Calculated properties

[MACE-MPA-0 (a learned potential that was trained on PBE), at its own relaxed structure and not DFT's] beta-Ga2O3 in C2/m: E_form = -1.8 eV atom⁻¹ [measured: formation enthalpy -1089.1 kJ/mol (monoclinic, 298 K)]
[PBE] cubic Rb2S: E_form = -1.0 eV atom⁻¹ [measured: formation enthalpy -83.2 kcal/mol (298 K)]
[PBE+U] Mo2S3 in P21/m: volume per atom = 21 Å³/atom [measured: volume 16.48 Å³/atom (diffraction)]
[RPBE] Rb2ZrF6 in P-3m1: lattice parameter a = 6.451 Å, lattice parameter c = 5.200 Å [measured: a = 6.16, c = 4.82 Å (diffraction)]
[rVV10] beta-K2CrO4: calculated minimum direct band gap = 2.82 eV
[revPBE] ZnSnSb2 in I-42d: lattice parameter a = 6.442 Å, lattice parameter c = 12.941 Å [measured: a = 6.273, c = 12.546 Å (chalcopyrite, 298 K)]
[SCAN] FeB-type HfSi in Pnma: lattice parameter a = 6.852 Å, lattice constant b = 3.745 Å, lattice parameter c = 5.212 Å [measured: a = 6.889, b = 3.772, c = 5.223 Å (diffraction, on the paper's own axes)]
[r2SCANh] Ti3SiC2 in P63/mmc: single-crystal elastic constant C33 = 389 GPa, single-crystal elastic constant C44 = 168 GPa, single-crystal elastic constant C66 = 152 GPa